First-principles data

PBE+D3(BJ) gives W2Se3S (Cm) a mean spacing of the layers of 6.323 Å.
optB86b-vdW gives BiSbSe2Te (C2/m) a computed band gap of 0.24 eV. Experiment gives BiSbSe2Te (alloy, R-3m) a band gap of 0.26 eV (5 K, onset of infrared transmittance).